{"compound": "K4GaBr5", "space_group": "I4", "method": "HSE06", "mean atomic volume [Å3/atom]": 36.2}
{"compound": "tetragonal Sc2GaAlN4 (scandium gallium aluminum nitride)", "space_group": "P4/mmm", "system": "+2.4% biaxial strain in the (001) plane", "method": "PET-OMat-S+D3(BJ) (machine-learned potential)", "energy relative to the unstrained structure [meV per atom]": 14.78, "average in-plane stress (tensile positive) [GPa]": 9.044}
{"compound": "orthorhombic Ni5As (nickel arsenide)", "space_group": "Cmmm", "method": "PBEsol", "remark": "without LO-TO splitting", "ω_max(Γ) [cm-1]": 293}
{"compound": "cubic iron disilicide (FeSi2)", "space_group": "Fm-3m", "system": "-1% biaxial strain in the (111) plane", "method": "r²SCAN+rVV10", "mean atomic volume [Å3/atom]": 12.6, "experiment": "unstrained FeSi2 (P4/mmm): volume 12.47 Å³/atom (diffraction)"}
{"compound": "cubic copper selenophosphate (Cu3PSe4)", "space_group": "P-43m", "method": "HSE06", "remark": "without LO-TO splitting", "ω_max(Γ) [cm-1]": 379}
{"compound": "D1a Ni4Mo", "method": "LDA", "mean atomic volume [Å3/atom]": 10.9, "experiment": "volume 11.66 Å³/atom (diffraction)"}
{"compound": "Ca3InO", "space_group": "Pm-3m", "system": "at 6 GPa", "method": "HSE06", "mean atomic volume [Å3/atom]": 21.2}
{"compound": "orthorhombic Co2Ca2BSi", "space_group": "Immm", "system": "-3% biaxial strain in the (100) plane", "method": "LDA", "electronic DOS in a window of about ±0.2 eV centered on the Fermi energy [states/eV per atom]": 0.462, "average in-plane stress (tensile positive) [GPa]": -5.021}